Relaxed structures from a DFT study of 2H-MoTe2 (P63/mmc) with P on 1% of the Te sites (2.6×10²⁰ cm⁻³); bulk layered crystal, periodic array of neutral dopants, at the undoped r2SCAN+rVV10 lattice

They can include metastable forms, forms that only their symmetry keeps from distorting, and reference structures, such as a clean host or a free molecule. Many lattices were held, and may come from another functional.

A doped cell (50 Mo, 1 P and 99 Te atoms, net moment 1 μB), relaxed in r2SCAN+rVV10 on the undoped crystal's lattice:
150
Lattice="0 0 -14.1809 8.8555 -15.3382 0 -8.8555 -15.3382 0" pbc="T T T"
Te 0 -26.583 -12.421
Te -1.771 -23.523 -12.423
Te 1.771 -23.523 -12.423
Te -3.544 -20.452 -12.428
Te 0 -20.453 -12.43
Te 3.544 -20.452 -12.428
Te -5.317 -17.381 -12.423
Te -1.773 -17.382 -12.43
Te 1.773 -17.382 -12.43
Te 5.317 -17.381 -12.423
Te -7.082 -14.317 -12.421
Te -3.546 -14.314 -12.423
Te 0 -14.314 -12.428
Te 3.546 -14.314 -12.423
Te 7.082 -14.317 -12.421
Te -5.316 -11.25 -12.419
Te -1.773 -11.248 -12.427
Te 1.773 -11.248 -12.427
Te 5.316 -11.25 -12.419
Te -3.543 -8.182 -12.427
Te 0 -8.18 -12.429
Te 3.543 -8.182 -12.427
Te -1.77 -5.111 -12.427
Te 1.77 -5.111 -12.427
Te 0 -2.042 -12.419
Mo 0 -28.631 -10.631
Mo -1.769 -25.566 -10.62
Mo 1.769 -25.566 -10.62
Mo -3.542 -22.496 -10.63
Mo 0 -22.496 -10.629
Mo 3.542 -22.496 -10.63
Mo -5.313 -19.428 -10.63
Mo -1.771 -19.428 -10.634
Mo 1.771 -19.428 -10.634
Mo 5.313 -19.428 -10.63
Mo -7.085 -16.358 -10.62
Mo -3.542 -16.361 -10.629
Mo 0 -16.361 -10.634
Mo 3.542 -16.361 -10.629
Mo 7.085 -16.358 -10.62
Mo -5.316 -13.294 -10.62
Mo -1.772 -13.293 -10.63
Mo 1.772 -13.293 -10.63
Mo 5.316 -13.294 -10.62
Mo -3.542 -10.226 -10.627
Mo 0 -10.226 -10.632
Mo 3.542 -10.226 -10.627
Mo -1.771 -7.158 -10.632
Mo 1.771 -7.158 -10.632
Mo 0 -4.09 -10.627
Te 0 -26.597 -8.822
Te -1.771 -23.517 -8.83
Te 1.771 -23.517 -8.83
Te -3.541 -20.45 -8.835
Te 3.541 -20.45 -8.835
Te 0 -20.449 -8.836
Te -5.312 -17.384 -8.83
Te -1.769 -17.384 -8.836
Te 1.769 -17.384 -8.836
Te 5.312 -17.384 -8.83
Te -7.094 -14.31 -8.822
Te -3.541 -14.317 -8.83
Te 0 -14.317 -8.835
Te 3.541 -14.317 -8.83
Te 7.094 -14.31 -8.822
Te -5.312 -11.248 -8.827
Te -1.769 -11.248 -8.834
Te 1.769 -11.248 -8.834
Te 5.312 -11.248 -8.827
Te -3.542 -8.179 -8.834
Te 0 -8.18 -8.836
Te 3.542 -8.179 -8.834
Te -1.772 -5.114 -8.834
Te 1.772 -5.114 -8.834
Te 0 -2.046 -8.827
Te -3.541 -22.501 -5.352
Te 0 -22.504 -5.354
Te 3.541 -22.501 -5.352
Te -5.318 -19.425 -5.352
Te -1.772 -19.429 -5.352
Te 1.772 -19.429 -5.352
Te 5.318 -19.425 -5.352
Te -3.549 -16.357 -5.354
Te 0 -16.36 -5.352
Te 3.549 -16.357 -5.354
Te -1.776 -13.291 -5.352
Te 1.776 -13.291 -5.352
Te -3.542 -10.225 -5.355
Te 0 -10.224 -5.351
Te 3.542 -10.225 -5.355
Te -1.77 -7.158 -5.351
Te 1.77 -7.158 -5.351
Te 0 -4.09 -5.355
Te -1.752 -25.598 -5.34
Te 1.752 -25.598 -5.34
Te -7.104 -16.328 -5.34
Te 7.104 -16.328 -5.34
Te -5.352 -13.292 -5.34
Te 5.352 -13.292 -5.34
P 0 -28.631 -4.881
Mo -1.769 -23.526 -3.557
Mo 1.769 -23.526 -3.557
Mo -3.543 -20.451 -3.557
Mo 0 -20.455 -3.557
Mo 3.543 -20.451 -3.557
Mo -5.319 -17.378 -3.557
Mo -1.775 -17.381 -3.557
Mo 1.775 -17.381 -3.557
Mo 5.319 -17.378 -3.557
Mo -3.55 -14.314 -3.557
Mo 0 -14.315 -3.557
Mo 3.55 -14.314 -3.557
Mo -5.308 -11.245 -3.555
Mo -1.773 -11.246 -3.556
Mo 1.773 -11.246 -3.556
Mo 5.308 -11.245 -3.555
Mo -3.541 -8.183 -3.556
Mo 0 -8.18 -3.554
Mo 3.541 -8.183 -3.556
Mo -1.768 -5.112 -3.556
Mo 1.768 -5.112 -3.556
Mo 0 -2.051 -3.555
Mo 0 -26.651 -3.535
Mo -7.14 -14.283 -3.535
Mo 7.14 -14.283 -3.535
Te -1.775 -25.568 -1.756
Te 1.775 -25.568 -1.756
Te -3.541 -22.498 -1.763
Te 0 -22.502 -1.761
Te 3.541 -22.498 -1.763
Te -5.315 -19.426 -1.763
Te -1.771 -19.429 -1.761
Te 1.771 -19.429 -1.761
Te 5.315 -19.426 -1.763
Te -7.091 -16.362 -1.756
Te -3.548 -16.358 -1.761
Te 0 -16.36 -1.761
Te 3.548 -16.358 -1.761
Te 7.091 -16.362 -1.756
Te -5.315 -13.287 -1.756
Te -1.774 -13.293 -1.763
Te 1.774 -13.293 -1.763
Te 5.315 -13.287 -1.756
Te -3.54 -10.224 -1.754
Te 0 -10.226 -1.759
Te 3.54 -10.224 -1.754
Te -1.772 -7.157 -1.759
Te 1.772 -7.157 -1.759
Te 0 -4.092 -1.754
Te 0 -28.631 -1.65
